{"formula": "TaVC2", "sg": "Pmmn", "xc": "MACE-MPA-0 (machine-learned potential)", "K_0 [GPa]": 316}
{"formula": "Bi2ScAlO6", "sg": "R3", "xc": "PET-OMAD-S (machine-learned potential)", "K_0 [GPa]": 119}
{"formula": "SnPt2S2Te3Se", "sg": "Cm", "xc": "rVV10", "K_0 [GPa]": 44}
{"formula": "K2AgNbO4", "sg": "I-4", "xc": "PBEsol", "K_0 [GPa]": 43}
{"formula": "Cd2SnS2Se", "sg": "P3m1", "xc": "PET-OMat-S (machine-learned potential)", "K_0 [GPa]": 58}
{"formula": "SrPt2Au3", "sg": "P6/mmm", "xc": "BEEF-vdW", "K_0 [GPa]": 100}
{"formula": "Sr2PdPtAg2Ge4", "sg": "C222", "xc": "PBEsol", "K_0 [GPa]": 84}
{"formula": "CaHAs", "sg": "Pnma", "xc": "PBEsol", "K_0 [GPa]": 43}
{"formula": "BeZn5S6", "sg": "P3m1", "xc": "PET-MAD-S 1.6 (machine-learned potential)", "K_0 [GPa]": 78}
{"formula": "SrPt2Zn3", "sg": "P6/mmm", "xc": "PBEsol", "K_0 [GPa]": 108}
{"formula": "Ca4PI5", "sg": "C2/m", "xc": "PET-OMat-S (machine-learned potential)", "K_0 [GPa]": 17}
{"formula": "HfTeF2", "sg": "R3m", "xc": "PET-MAD-S 1.6 (machine-learned potential)", "K_0 [GPa]": 105}
{"formula": "MgLaCu2Al", "sg": "I-4m2", "xc": "PBEsol", "K_0 [GPa]": 75}
{"formula": "CaMg3Te4", "sg": "P-43m", "xc": "PBEsol", "K_0 [GPa]": 34}
{"formula": "Rh8CuAu", "sg": "P4/m", "xc": "PBEsol", "K_0 [GPa]": 265}
{"formula": "Mg5S3Te2", "sg": "I-4m2", "xc": "MACE-MPA-0 (machine-learned potential)", "K_0 [GPa]": 47}
{"formula": "Sn3Pb2SeTe4", "sg": "C2/m", "xc": "PET-OMat-S (machine-learned potential)", "K_0 [GPa]": 39}
{"formula": "LiCu2VS3Se", "sg": "Cm", "xc": "HSEsol", "K_0 [GPa]": 27}
{"formula": "Al2B5N6P", "sg": "R3m", "xc": "PBEsol", "K_0 [GPa]": 251}
{"formula": "BeZnSn2P2As2", "sg": "P1", "xc": "PET-OMat-S (machine-learned potential)", "K_0 [GPa]": 62}
{"formula": "MnFePdGa", "sg": "F-43m", "xc": "PBEsol", "K_0 [GPa]": 195}
{"formula": "monoclinic HfO2", "sg": "P21/c", "case": "at 6 GPa", "xc": "r2SCAN", "K_0 [GPa]": 200, "experiment": "HfO2 (P21/c): bulk modulus = 195 GPa (X-ray diffraction under pressure)"}
{"formula": "SnPbSi2O8", "sg": "Cmmm", "xc": "PET-OMAD-S (machine-learned potential)", "K_0 [GPa]": 218}
{"formula": "ScZrRu2", "sg": "Fm-3m", "xc": "r2SCAN", "K_0 [GPa]": 177}
{"formula": "Ga6N2P2SbAs", "sg": "P1", "xc": "PET-MAD-S 1.6 (machine-learned potential)", "K_0 [GPa]": 89}
{"formula": "Mg2GaAsN4", "sg": "Pmn21", "xc": "PET-MAD-S 1.6 (machine-learned potential)", "K_0 [GPa]": 150}
{"formula": "YScZn2Ga2", "sg": "P-3m1", "xc": "PBEsol", "K_0 [GPa]": 87}
{"formula": "InGa2N2As", "sg": "Imm2", "xc": "PBEsol", "K_0 [GPa]": 91}
{"formula": "Zr2InMg", "sg": "P4/mmm", "xc": "PET-OMAD-S (machine-learned potential)", "K_0 [GPa]": 72}
{"formula": "Ga5As4P", "sg": "Imm2", "xc": "PBEsol", "K_0 [GPa]": 72}
{"formula": "InGaAl2Sb4", "sg": "P-4m2", "xc": "PBEsol", "K_0 [GPa]": 51}
{"formula": "Cd2Zn5S7", "sg": "R3m", "xc": "Stillinger-Weber (force field)", "K_0 [GPa]": 82}